r2SCAN run on ZnGeO3 (space group R-3), on the lattice of ZnSnO3 (remark: without LO-TO splitting) finished: highest phonon wavenumber at q = 0 (without LO–TO splitting) = 610 1/cm
PBEsol run on In2FeMn (space group Fm-3m, no. 225) (remark: without LO-TO splitting) finished: highest phonon wavenumber at q = 0 (without LO–TO splitting) = 208 1/cm
PET-MAD-S 1.6 (machine-learned potential) run on CaZn2Ga4 (space group I4/mmm) (remark: without LO-TO splitting) finished: highest phonon wavenumber at q = 0 (without LO–TO splitting) = 313 1/cm
r2SCAN run on A15 Fe (space group Pm-3n), +1.2% biaxial strain in the (001) plane (remark: without LO-TO splitting) finished: highest phonon wavenumber at q = 0 (without LO–TO splitting) = 388 1/cm
rVV10 run on SiAsS (space group P-1), +2.4% uniaxial strain along [100], other dimensions held (remark: without LO-TO splitting) finished: highest phonon wavenumber at q = 0 (without LO–TO splitting) = 499 1/cm
PBEsol run on ZrHf3Y4As4 (space group C2/m, no. 12) (remark: without LO-TO splitting) finished: highest phonon wavenumber at q = 0 (without LO–TO splitting) = 235 1/cm
PBEsol run on Zn2Mg5O7 (space group I4/mmm, no. 139) (remark: without LO-TO splitting) finished: highest phonon wavenumber at q = 0 (without LO–TO splitting) = 652 1/cm
r2SCAN run on Al2SSe2 (space group Cc), +1% biaxial strain in the (010) plane (remark: without LO-TO splitting) finished: highest phonon wavenumber at q = 0 (without LO–TO splitting) = 489 1/cm
r2SCAN run on FeCoO3 (space group R3c, no. 161) (remark: doubtful; without LO-TO splitting) finished: highest phonon wavenumber at q = 0 (without LO–TO splitting) = 602 1/cm
PBEsol run on Hg2MgTe3 (space group P3m1, no. 156) (remark: without LO-TO splitting) finished: highest phonon wavenumber at q = 0 (without LO–TO splitting) = 246 1/cm
r2SCAN run on CaNaK2F6 (space group Fm-3m, no. 225), external pressure of 6 GPa (remark: without LO-TO splitting) finished: highest phonon wavenumber at q = 0 (without LO–TO splitting) = 531 1/cm
r2SCAN run on Hg3Pb2Te5 (space group I-4m2, no. 119), at the lattice parameters of Cd2Hg3Te5 (remark: without LO-TO splitting) finished: highest phonon wavenumber at q = 0 (without LO–TO splitting) = 161 1/cm
PBEsol run on Hf2TiRu3Fe3Pb3 (space group Imm2) (remark: without LO-TO splitting) finished: highest phonon wavenumber at q = 0 (without LO–TO splitting) = 231 1/cm
PBEsol run on GdVO4 (space group I41/amd) (remark: without LO-TO splitting) finished: highest phonon wavenumber at q = 0 (without LO–TO splitting) = 889 1/cm; vs experiment: highest zone-centre phonon = 884 cm⁻¹ (Raman)
SevenNet-l3i5 (machine-learned potential) run on SnAuAs (space group P3m1, no. 156) (remark: without LO-TO splitting) finished: highest phonon wavenumber at q = 0 (without LO–TO splitting) = 114 1/cm
PET-MAD-S 1.6 (machine-learned potential) run on Li2RaGeSe4 (space group I-42m), +1.6% biaxial strain in the (001) plane (remark: without LO-TO splitting) finished: highest phonon wavenumber at q = 0 (without LO–TO splitting) = 268 1/cm
PBEsol run on Sc3Ag2Zn3 (space group P-62m) (remark: without LO-TO splitting) finished: highest phonon wavenumber at q = 0 (without LO–TO splitting) = 223 1/cm
HSE06+D3 run on bismuth sulfide bromide (space group P21/m, no. 11) (remark: without LO-TO splitting) finished: highest phonon wavenumber at q = 0 (without LO–TO splitting) = 278 1/cm; vs experiment: BiSBr (Pnma): highest zone-centre phonon = 287 cm⁻¹ (at room temperature, by Raman spectroscopy, on crystals)
rVV10 run on gallium(III) chloride (space group P-1, no. 2), external pressure of 1.5 GPa (remark: without LO-TO splitting) finished: highest phonon wavenumber at q = 0 (without LO–TO splitting) = 424 1/cm
HSE06 run on Ca3GeO (space group Imma), +1.5% biaxial strain in the (001) plane (remark: without LO-TO splitting) finished: highest phonon wavenumber at q = 0 (without LO–TO splitting) = 374 1/cm
LDA run on AlBaF6 (space group Fm-3m, no. 225) (remark: without LO-TO splitting) finished: highest phonon wavenumber at q = 0 (without LO–TO splitting) = 625 1/cm
PBEsol run on Hf2MoPd (space group P4/mmm) (remark: without LO-TO splitting) finished: highest phonon wavenumber at q = 0 (without LO–TO splitting) = 204 1/cm
HSEsol run on GaAu2Y2 (space group Cmmm, no. 65) (remark: without LO-TO splitting) finished: highest phonon wavenumber at q = 0 (without LO–TO splitting) = 179 1/cm
PBEsol run on FePTe (space group P21/c, no. 14) (remark: without LO-TO splitting) finished: highest phonon wavenumber at q = 0 (without LO–TO splitting) = 443 1/cm
EAM (force field) run on Ni2Fe3 (space group C2/m, no. 12) (remark: without LO-TO splitting) finished: highest phonon wavenumber at q = 0 (without LO–TO splitting) = 300 1/cm
PBEsol run on SnInAgZr (space group Pmmm, no. 47) (remark: without LO-TO splitting) finished: highest phonon wavenumber at q = 0 (without LO–TO splitting) = 201 1/cm
PET-OMAD-S (machine-learned potential) run on Rh3MgB (space group P63/mmc, no. 194) (remark: without LO-TO splitting) finished: highest phonon wavenumber at q = 0 (without LO–TO splitting) = 662 1/cm
HSE06+D3 run on BS (space group P-3m1), on the lattice of BSe (remark: without LO-TO splitting) finished: highest phonon wavenumber at q = 0 (without LO–TO splitting) = 1041 1/cm; vs experiment: unstrained BS (rhombohedral layered r-BS, R-3m): highest zone-centre phonon = 1041 cm⁻¹ (powder, Raman scattering)
PET-OMat-S+D3(BJ) (machine-learned potential) run on gamma-InSe (space group R3m), at 4.5 GPa (remark: without LO-TO splitting) finished: highest phonon wavenumber at q = 0 (without LO–TO splitting) = 241 1/cm; vs experiment: InSe (gamma (layered), R3m) at ambient pressure: highest zone-centre phonon = 227 cm⁻¹ (Raman)
r2SCAN run on Au2MgSrSi2 (space group P-3m1, no. 164), at the lattice parameters of SrMgCu2Si2 (remark: without LO-TO splitting) finished: highest phonon wavenumber at q = 0 (without LO–TO splitting) = 353 1/cm
r2SCAN run on ScRbTe2 (space group R-3m, no. 166), under uniaxial strain of +1% in the [1-100] direction (remark: without LO-TO splitting) finished: highest phonon wavenumber at q = 0 (without LO–TO splitting) = 233 1/cm
PBEsol run on GaInLi2Se4 (space group I-4, no. 82), external pressure of 6 GPa (remark: without LO-TO splitting) finished: highest phonon wavenumber at q = 0 (without LO–TO splitting) = 477 1/cm